First-principles data

According to r2SCAN+D3(BJ), C9H5N (space group No. 2) (at a pressure of 1 GPa) has a maximum distance from H to its first-shell neighbors of 1.084 Å and a dilatation ΔV/V of -7.662 %.
According to PBEsol, HfRhNiZn intermetallic (space group No. 119) has a near-Fermi-level density of states (DOS, window half-width ≈ 0.2 eV) of 0.346 states/eV per atom and a ⟨vF⟩ of 5.747 10⁵ m/s.
At the r²SCAN level, CuAl2-type dichromium boride (+2% equibiaxial strain in (001)) shows a near-Fermi-level density of states (DOS, window half-width ≈ 0.2 eV) of 0.812 states/eV per atom, a strain energy per atom of 12.67 meV atom⁻¹ and a mean biaxial stress (tension positive) of 10.53 GPa.
At the MACE-MPA-0 (machine-learned potential) level, Fe2Co2Al7 intermetallic (space group No. 12) shows a min. optical phonon freq. at Γ (imag. as negative) of 119.7 cm⁻¹.
At the PET-OMat-S (machine-learned potential) level, Ge1 Ni2 Si3 Zr3 (space group No. 8) (remark: without LO-TO splitting) shows an ω_max(Γ) of 439 cm⁻¹.
According to PBEsol, marcasite iron ditelluride has a min. optical phonon freq. at Γ (imag. as negative) of 114.8 cm⁻¹.
At the r²SCAN level, RbNaRhF6 (space group P312) (remark: without LO-TO splitting) shows an ω_max(Γ) of 580 cm⁻¹.
At the LDA level, Au3 C6 K1 N6 Ni1 (space group No. 149) shows a largest local magnetic moment (spin contribution) of 1.562 μB.
At the PET-OMat-S (machine-learned potential) level, NiAgSn6 intermetallic (space group No. 148) shows a volume of 24.7 Å³/atom.
At the SevenNet-0 (machine-learned potential) level, Zr2NiSi3 (space group P63/mmc) shows an E_f of -0.73 eV atom⁻¹.
According to r²SCAN, ScAs (scandium monoarsenide) (space group No. 221) (cell parameters taken from ScSb) has a near-Fermi-level density of states (DOS, window half-width ≈ 0.2 eV) of 0.618 states/eV per atom.
According to r²SCAN, AgAlO2 (space group Pna21) (+0.5% uniaxial strain along [010]) has a lattice constant a of 5.381 Å, a lattice parameter b of 7.003 Å, a c lattice constant of 5.409 Å, a density of 5.436 g/cm³, a mean nearest-neighbor separation of 1.906 Å and a shortest bond length from Al to its first coordination sphere of 1.755 Å. In experiments on AgAlO2 (Pna21), a = 5.431, b = 6.98, c = 5.375 Å (diffraction, on the paper's own axes).
At the r²SCAN level, FeCoPtNi intermetallic (space group No. 47) shows a near-Fermi-level density of states (DOS, window half-width ≈ 0.2 eV) of 0.497 states/eV per atom, a ⟨vF⟩ of 4.751 10⁵ m/s, a spin polarisation of the electronic states near the Fermi level of -42.43 % and a largest local magnetic moment (spin contribution) of 3.130 μB.
According to GFN1-xTB (tight binding), As1 In6 P4 Sb1 (space group No. 156) (-2% equibiaxial strain in (0001)) has a strain energy per atom of 7.003 meV atom⁻¹ and a mean biaxial stress (tension positive) of -2.038 GPa.
According to HSE06, Cs6 O1 Te2 (space group No. 164) (at a pressure of 0.5 GPa) has a lattice constant a of 8.181 Å, a c lattice constant of 6.535 Å, a density of 4.684 g/cm³, a mean nearest-neighbor separation of 3.082 Å and a mean bond length between the Te site and its 12 nearest neighbours of 4.045 Å.
At the r²SCAN level, W3MoGe2Si6 (space group Pm) shows a near-Fermi-level density of states (DOS, window half-width ≈ 0.4 eV) of 0.122 states/eV per atom.